KBaPt4 (space group F-43m) / r²SCAN / average volume per atom: 20.3 Å³/atom
Ni2IrPt2 (space group R-3m) / r²SCAN / average volume per atom: 13.5 Å³/atom
CaFe2Pt (space group Cmcm) / r²SCAN / average volume per atom: 18.1 Å³/atom
Sr2YTaO6 (space group Fm-3m) / r2SCANh / average volume per atom: 14.4 Å³/atom [measured: Sr2YTaO6 (P21/c): volume 14.04 Å³/atom (293 K, diffraction)]
BaHfSe3 (space group Pnma) / r²SCAN / average volume per atom: 29.0 Å³/atom
NaLi2TaSi4O12 (space group C2) / r²SCAN / average volume per atom: 11.3 Å³/atom
MgAl10O15 (space group P3) / r²SCAN / average volume per atom: 9.4 Å³/atom
Ti2GaSi3 (space group Pmma) / r²SCAN / average volume per atom: 14.6 Å³/atom
YCoGa (space group Pnma) / r²SCAN / average volume per atom: 18.2 Å³/atom
CsScHf3N5 (space group P2/m) / r2SCAN+rVV10 / average volume per atom: 13.6 Å³/atom
Sr2Nb6OF16 (space group I4/m) / r²SCAN / average volume per atom: 14.7 Å³/atom
H3P7O9 (space group P-1) / r²SCAN / average volume per atom: 16.6 Å³/atom
V9Hg2B16 (space group R-3m), spin-unpolarized / r²SCAN / average volume per atom: 8.9 Å³/atom
Mg3CdBeTe5 (space group P21) / r2SCAN+rVV10 / average volume per atom: 31.1 Å³/atom
Rb15In7Ir8O30 (space group C2/m) / r²SCAN / average volume per atom: 14.6 Å³/atom
Os2MnSi (space group Fm-3m) / r²SCAN / average volume per atom: 12.9 Å³/atom
ScPtAu8 (space group P4/m) / r²SCAN / average volume per atom: 17.4 Å³/atom
Rh4HgZnTe2 (space group P4mm) / r²SCAN / average volume per atom: 20.5 Å³/atom
KYPt4 (space group R-3m) / r²SCAN / average volume per atom: 19.3 Å³/atom
MgCr2Pt9 (space group Cmmm) / r²SCAN / average volume per atom: 14.9 Å³/atom
Mn2FeGa2Al (space group Pmm2) / r²SCAN / average volume per atom: 13.6 Å³/atom
cubic GaSb / HSE06+D3 / average volume per atom: 27.6 Å³/atom
FeCo8 (space group I4/mmm) / r²SCAN / average volume per atom: 11.0 Å³/atom
InS (space group Pnnm) / HSE06 / average volume per atom: 25.5 Å³/atom [measured: volume 23.29 Å³/atom (diffraction)]
Ni3Ru2Al6 (space group P-3m1) / r²SCAN / average volume per atom: 13.1 Å³/atom
LiSr2SiH (space group P63/mmc) / HSEsol / average volume per atom: 22.6 Å³/atom
Ni2Ga3 (space group P-3m1) / r²SCAN / average volume per atom: 13.6 Å³/atom [measured: volume 13.89 Å³/atom (diffraction)]
CoNiGa2Ge (space group P3m1) / PBEsol / average volume per atom: 13.4 Å³/atom
AgRu2O4 (space group Pnma) / r²SCAN / average volume per atom: 11.0 Å³/atom
Fe2Pt (space group I4/mmm) / r²SCAN / average volume per atom: 13.2 Å³/atom
Mn17Ge3As4 (space group P4mm) / r²SCAN / average volume per atom: 15.6 Å³/atom
anti-bixbyite Mg3N2 / r2SCANh / average volume per atom: 12.2 Å³/atom